First-principles data

PET-MAD-S 1.6 (machine-learned potential) gives Hg3STeSe in Cc a volume of 30.2 A^3/atom.

OFR2 predicts that MoAl in P4/nmm, tetragonal has a volume of 15.1 A^3/atom.

DFT (PBEsol) gives Cd4Co in I4/m, tetragonal (biaxially strained by +1.5% in the (001) plane) a volume of 18.4 A^3/atom.

AM05 predicts that ZrHfPt in P4/nmm has a volume of 19.0 A^3/atom.

When CuTaN2 (R-3m) is measured, the volume is 12.38 Å³/atom (293 K, diffraction). rMS-RPBEl predicts that CuTaN2 in P4/mmm has a volume of 10.1 A^3/atom.

DFT (PBEsol) predicts that BeZn3Te4 in P-4m2 (+1.2% biaxial strain in the (100) plane) has a volume of 26.8 A^3/atom.

hybrid DFT (HSE06) predicts that Ga2Al2P3Bi in P3m1, trigonal has a volume of 22.9 A^3/atom.

AM05 predicts that PdNi2InSb in P3m1, trigonal has a volume of 16.0 A^3/atom.

DFT-LDA gives NaLiGa2Te4 in I-4, tetragonal a volume of 30.6 A^3/atom.

SevenNet-0 (machine-learned potential) gives Cd2Hg3SSeTe3 in Cm, monoclinic a volume of 33.3 A^3/atom.

r2SCAN+D3(BJ) gives Ca4GeAs in P4/mmm a volume of 28.8 A^3/atom.

MEAM (force field) gives CrMn2Ni in P4/mmm (+0.75% uniaxial strain along [100]) a volume of 12.0 A^3/atom.

DFT-LDA predicts that AuLaO2 in R-3m, rhombohedral has a volume of 18.6 A^3/atom.

DFT (PBEsol) gives AgCuGa2O4 in P-6m2, hexagonal (biaxially strained by -3.6% in the (0001) plane) a volume of 10.8 A^3/atom.

MACE-MPA-0 (machine-learned potential) predicts that Ti3RuAl3Sn2 in P-62m, hexagonal has a volume of 17.8 A^3/atom.

As measured, Li3VO4 (Pmn21) has a volume of 10.65 Å³/atom (diffraction). mBEEF gives Li3VO4 in P-43m a volume of 10.4 A^3/atom.